AlGe₂In₃S₂ (space group C2, monoclinic) / PBEsol / electron effective mass 0.04 m_e
Na2BaSiSe4 (space group I-42m) / r²SCAN / static dielectric constant 10
Se₅Sn₃Te (space group R3, rhombohedral), +0.75% biaxial strain in the (0001) plane / HSE06 / computed smallest direct gap 1.141 eV
CaS₄Se₂Zn₅ (space group P3m1, trigonal) / MACE-MPA-0+D3(BJ) (machine-learned potential) / volume 22 Å³/atom
Al₂B₆N₅P₃ (space group P3m1, trigonal) / PET-OMat-S (machine-learned potential) / bulk modulus 200 GPa
FeRbSe₂ (space group C2/c, monoclinic), +1.6% biaxial strain in the (010) plane, other dimensions held / PBEsol / magnetic moment 0.0 μB/atom
In2Ga3Sb5 (space group I-4m2) / PET-MAD-S 1.6+D3(BJ) (machine-learned potential) / lowest optical phonon at the zone centre (negative if imaginary) 37.67 cm⁻¹ / mean lattice thermal conductivity at 300 K 12.47 W/(m K) / lattice thermal conductivity across the c axis at 300 K 14.21 W/(m K) / mean lattice thermal conductivity at 300 K with a single isotope of each element 12.58 W/(m K)
Cu2ZnSiSSe3 (space group Cm), -0.8% biaxial strain in the (001) plane / r²SCAN / computed smallest direct gap 1.063 eV
K₂Li₂Te₄Zr (space group C222, orthorhombic) / r²SCAN+D3(BJ)-ATM / static dielectric constant 10
AgAl₄CuSi₂Sr₂ (space group C2, monoclinic) / HSE06 / volume 20 Å³/atom
CaYIr2Ga (space group Imm2) / PET-MAD-S 1.6 (machine-learned potential) (remark: without LO-TO splitting) / highest zone-center phonon 228 cm-1
zincite (zinc oxide), +1.2% biaxial strain in the (10-10) plane / rigid-ion Morse (force field) / volume 12 Å³/atom [experiment: unstrained ZnO (P63mc): volume = 11.90 Å³/atom (298 K, diffraction)]
Co₂GaLiSe₄ (space group I4̄2m, tetragonal) / WC / electron effective mass 1.31 m_e
Au₂Cu₉Pd (space group P3̄m1, trigonal) / r²SCAN / lowest optical phonon at the zone centre (negative if imaginary) 71.05 cm⁻¹
Ge₉PbSn₂ (space group P3m1, trigonal) / N12 / computed band gap 0.0 eV
Bi₄O₄Se₃ (space group Amm2, orthorhombic), -1.2% biaxial strain in the (010) plane / PBEsol (remark: without LO-TO splitting) / highest zone-center phonon 409 cm-1